Calculations on Cd1 Hg3 Se8 Sn4 (space group R3m) with r²SCAN+D3(BJ) yield a directionally averaged hole effective mass (harmonic mean) of 0.647 m_e and a formation energy referenced to the R3m phases of SnHgSe2 and SnCdSe2 of 0.535 meV atom⁻¹.

Calculations on a neutral O-site vacancy (V_O) (site 1 of 7) in Ba2 O13 Zr6 (space group C2/m) (42 atoms per supercell, pure elements as reference) with vdW-DF2 (remark: doubtful: it includes the strain energy of another functional's geometry) yield an energy of formation of 6.49 eV.

Calculations on a neutral Se-site vacancy (V_Se) (site 1 of 3) in Pb8 S3 Se3 Te2 (space group Pm) (32-atom simulation cell) with DFT (PBEsol) (remark: doubtful) yield a total spin moment per cell of 0.196 μB and a largest on-site spin moment of 0.024 μB.

Calculations on Ge substituting for Sb in SrCu2SnSb2 (space group P-3m1) (1 in 8) with DFT (PBEsol) yield a substitution energy of 0.41 eV.

Calculations on Pd13 Sn2 (space group P-1) with MGGAC yield a density of electronic states g(E) within roughly 0.4 eV on either side of the Fermi level of 0.929 states/eV per atom.

Measurements on undoped Ba1 Hf1 N2 (P4/nmm) find a band gap of 2.17 eV (polycrystal, optical absorption edge). With optB88-vdW, we obtain for a Ge substitutional on N (Ge_N) (6-fold site) in Ba1 Hf1 N2 (space group P4/nmm) (1 out of 16) (remark: doubtful: the moment doesn't fit the electron count, so bands are partly filled on this k-mesh) a theoretical widest band gap in the vicinity of the Fermi level of 0.257 eV and a theoretical highest occupied to lowest unoccupied eigenvalue gap of 0.000 eV.

With EAM (force field), we obtain for Co1 Cu2 Ni3 (space group P4mm) a B_0 of 158 GPa.

With r²SCAN+SOC, we obtain for a Si substitutional on Ga (Si_Ga) in B1 Ga1 Ru2 (space group P2_1/m) (1 out of 8) (remark: doubtful: it includes the strain energy of another functional's geometry) a substitution energy of -0.38 eV.

Calculations on a neutral Rh-site vacancy (V_Rh) in Ge1 Rh1 Si2 Sr1 (space group I4mm) (25 atoms per supercell, pure elements as reference) with r²SCAN+rVV10 yield an energy of formation of 3.15 eV.

With DFT (PBEsol), we obtain for an Al substitutional on Pt (Al_Pt) in Cr3Si-type V3Pt (12.5% Al doping) a density of electronic states g(E) within roughly 0.4 eV on either side of the Fermi level of 1.122 states/eV per atom.

With MACE-MPA-0 (machine-learned potential), we obtain for the (110) surface of Ag3Cu2 (space group I4/mmm) (4.0 Å film) a surface energy γ of 0.94 J/m2.

Calculations on the (001) surface of Mg1 Rh1 Y1 (space group Pnma) (12.7 Å thick) with optB88-vdW yield a workfunction of 3.27 eV.

With r2SCAN meta-GGA, we obtain for Al3 Ir1 Ni1 Pd1 Zr3 (space group P-6) an E_f of -0.86 eV/atom.

Calculations on neutral interstitial Cl (Cl_i) in Cl4 W1 (space group C2/m) (40-atom simulation cell) with rVV10 (remark: doubtful: the moment doesn't fit the electron count, so bands are partly filled on this k-mesh) yield a theoretical widest band gap in the vicinity of the Fermi level of 0.322 eV and a theoretical highest occupied to lowest unoccupied eigenvalue gap of 0.000 eV.

With HSE06 hybrid DFT, we obtain for a Sb substitutional on Nb (Sb_Nb) (3-fold site) in Ba5 Nb4 O15 (space group P-3m1) (1 out of 4) a substitution energy of 5.73 eV.

Calculations on La6IrSn2 (space group P-62m) with HISS yield a theoretical E_g of 0.00 eV.